Simulation summary

At the r²SCAN level, Sr2Al3Si (Pmm2) shows a G of 40 GPa and a modulus of elasticity of 94 GPa. At the r²SCAN level, Fe5Ni4 (I4/mmm) shows a G of 72 GPa and a modulus of elasticity of 193 GPa. At the r²SCAN level, MgCu4In (F-43m) shows a G of 39 GPa and a modulus of elasticity of 104 GPa. At the r²SCAN level, AgIn3As2S2 (P-4m2) shows a G of 21 GPa and a modulus of elasticity of 56 GPa. According to r²SCAN, ZrNb2C2 (Immm) has a G of 135 GPa and a modulus of elasticity of 332 GPa. According to r²SCAN, BaCuSF (P4/nmm) has a G of 31 GPa and a modulus of elasticity of 80 GPa. According to r²SCAN, Co2AlGe (Fm-3m) has a G of 97 GPa and a modulus of elasticity of 249 GPa. According to r²SCAN, C15 ThRu2 has a G of 12 GPa and a modulus of elasticity of 35 GPa. According to r²SCAN, FeCo5Ga6 (Immm) has a G of 89 GPa and a modulus of elasticity of 226 GPa. According to r²SCAN, FeB-type LaSi (Pnma) (no spin) has a G of 43 GPa and a modulus of elasticity of 107 GPa. According to r²SCAN, Zr5TiN6 (C2/m) has a G of 159 GPa and a modulus of elasticity of 398 GPa. According to r²SCAN, SrBiO2Cl (Cmcm) has a G of 18 GPa and a modulus of elasticity of 48 GPa. According to r²SCAN+U, NiSb2O4 (P42/mbc) has a G of 22 GPa and a modulus of elasticity of 59 GPa. At the r²SCAN level, Dy2FeSi2 (C2/m) shows a G of 67 GPa and a modulus of elasticity of 163 GPa. At the r²SCAN+U+rVV10 level, σ-Ni2P2O7 (P21/c) shows a G of 76 GPa and a modulus of elasticity of 193 GPa. According to r²SCAN+rVV10, Cd2SnSe4 (Imma) has a G of 17 GPa and a modulus of elasticity of 46 GPa. According to r²SCAN, ScAl2F9 (P-3m1) has a G of 64 GPa and a modulus of elasticity of 163 GPa. At the r²SCAN level, Zn2GeS4 (I-42m) shows a G of 28 GPa and a modulus of elasticity of 69 GPa. At the r²SCAN level, C14 Laves phase NbCo2 shows a G of 44 GPa and a modulus of elasticity of 122 GPa. In experiments on NbCo2 (Fd-3m), the Young's modulus is 290 GPa (nanoindentation). At the r²SCAN level, GaHf3N2 (P63/mmc) shows a G of 130 GPa and a modulus of elasticity of 320 GPa. According to r²SCAN, Ti5Fe4Sb4 (R3m) has a G of 63 GPa and a modulus of elasticity of 158 GPa. At the r²SCAN level, Cs3Mg2Cl7 (I4/mmm) shows a G of 11 GPa and a modulus of elasticity of 29 GPa. At the r²SCAN+U level, Sr2CeTaO6 (C2/m) shows a G of 53 GPa and a modulus of elasticity of 141 GPa. At the r²SCAN+rVV10 level, zinc-blende BeSe (F-43m) shows a G of 57 GPa and a modulus of elasticity of 139 GPa.